According to r²SCAN+U, FeVMoO7 [R-3] has a ΔEf of -1.97 eV atom⁻¹. According to r²SCAN+D4, Ga2Te5 [I4/m] has a volume per atom of 31.8 Å^3/atom. According to HSE06, ordered Sr0.5Ca0.5Br2 [P2/m] has a calculated band gap of 5.55 eV. At the PBEsol+DMFT at 600 K, paramagnetic level, FeCl2 [P42/nmc] (double counting: following, kelvin: 600) shows a PM-phase electronic gap within DMFT of 3.5 eV, a maximum persistent local magnetic moment along one axis in the paramagnetic state (DMFT) of 3.9 μ_B and a largest DMFT instantaneous local moment m_inst along the spin quantisation axis of 3.88 μ_B. Experimentally, RbBr (rock salt, Fm-3m) has a band gap of 7.2 eV (mostly low-temperature values). According to HSE06, RbBr [P6_3/mmc] has a calculated band gap of 5.18 eV. According to PBE, TaPt3 [Pm-3m] has a calculated density of 19.90 g cm⁻³, a cohesive energy (E_coh) of 6.73 eV atom⁻¹ and a N(EF) of 1.40 per eV per atom. At the r²SCAN+rVV10 level, Mn5(NH3)2Se5 [Imm2] shows a ΔEf of -0.66 eV atom⁻¹. At the r2SCAN level, AgMo3Te3 [P63/m] shows a calculated density of 7.05 g cm⁻³, an energy above the convex hull of competing phases of 62 meV per atom, a cohesive energy (E_coh) of 3.98 eV atom⁻¹ and a N(EF) of 0.11 per eV per atom. At the r²SCAN+U level, AgCrF6 [R-3] shows a net magnetization of 0.12 μB/atom. According to r²SCAN+rVV10, TlPt2Se3 [P-3m1] has a net magnetization of 0.00 μB/atom. According to r2SCAN, CsCeTa2O7 [P4/mmm] has a calculated density of 7.20 g cm⁻³, an energy above the convex hull of competing phases of 10 meV per atom and a cohesive energy (E_coh) of 6.86 eV atom⁻¹. At the r2SCAN level, Ni3PbC [Pm-3m] shows a ΔEf of 0.23 eV atom⁻¹. According to r2SCAN, BaMg4Ge2 [P4_2/mnm] has a ΔEf of -0.38 eV atom⁻¹. According to r²SCANh, Sr2HfGeO6 [I4/m] has a calculated band gap of 6.29 eV. At the r²SCAN+rVV10 level, La4O4Se3 [P-1] shows a net magnetization of 0.00 μB/atom. At the a Pourbaix diagram (r²SCAN, with tabulated energies of ions and oxides) level, Zr5O8Se2 [I-4m2] shows a worst-case fractional loss of atoms except O and H by dissolution or volatilisation at pH 7 for potentials from −0.7 to 0.7 V of 29 %, a V(O-containing solid products)/V(parent) at maximum ΔG_pbx over −0.7 to 0.7 V, pH 7 of 0.9 and a largest thermodynamic driving force for aqueous decomposition at pH 7 over the −0.7 to 0.7 V potential window of 0.40 eV atom⁻¹. Experimentally, Ba2BiNbO6 (double perovskite, R-3) has a smallest direct gap of 3.24 eV (film, UV-vis transmission and reflection). According to PBE, Ba2BiNbO6 [Cmc2_1] has a calculated direct gap Eg^dir of 3.00 eV. According to PBE, PbICl [Pnma] has a calculated density of 5.66 g cm⁻³, an energy above the convex hull of competing phases of 32 meV per atom and a cohesive energy (E_coh) of 2.80 eV atom⁻¹. At the r²SCAN+rVV10 level, KAgSe [P4/nmm] shows a calculated direct gap Eg^dir of 0.92 eV. At the r²SCAN+rVV10 level, RbTaS3 [P6_3mc] shows a net magnetization of 0.00 μB/atom. According to r²SCAN+rVV10, ordered Cs0.5Li0.5HgBr3 [P3_2] has a volume per atom of 32.3 Å^3/atom. At the r2SCAN level, RbPaN2 [Imma] (NM calculation) shows a calculated density of 6.77 g cm⁻³ and a cohesive energy (E_coh) of 5.35 eV atom⁻¹. At the PBE level, W3Ru4SnB2 [P4/mbm] shows a volume per atom of 13.6 Å^3/atom. As measured, MnO2 (rutile, P42/mnm) has an ordered moment of 2.34 μB (for Mn, neutron scattering). According to r2SCAN, MnO2 [Pbca] has a maximum local magnetic moment of 2.38 μ_B, a magnetization of 0.00 T and a magnetic energy difference ΔE = E_other − EFM (lowest-energy other order) of -50 meV per magnetic atom.